First-principles data

r2SCAN+U+rVV10 gives Rb2WOCl5 (I4mm) a volume of 26.2 Å³ per atom.

r2SCAN predicts that CeThSn6 (P4/mmm) has a volume of 26.6 Å³ per atom.

r2SCAN gives CaFeZn2H8 (P-3) a volume of 8.3 Å³ per atom.

r2SCAN predicts that Ca2Ir (I4/mcm) has a volume of 25.1 Å³ per atom.

r2SCAN gives Ni2ZnGe (P4/mmm) a volume of 11.8 Å³ per atom.

r2SCAN+rVV10 predicts that Ba2Ac2S5 (Cmce) has a volume of 28.6 Å³ per atom.

r2SCAN gives LaZrGe (I4/mmm) a volume of 26.0 Å³ per atom.

r2SCAN gives TaRuB (Pmma) a volume of 12.1 Å³ per atom.

r2SCAN predicts that CaSnO3 (P21/c) has a volume of 12.9 Å³ per atom. Experimentally, CaSnO3 (Pm-3m) has a volume of 10.97 Å³/atom (diffraction).

r2SCAN gives PdAu3Zn2 (C2/m) a volume of 16.4 Å³ per atom.

r2SCAN gives Ca2Zn2Ge (C2/m) a volume of 22.9 Å³ per atom.

r2SCAN gives K2Hg3V2O8(OH)2 (C2/m) a volume of 15.2 Å³ per atom.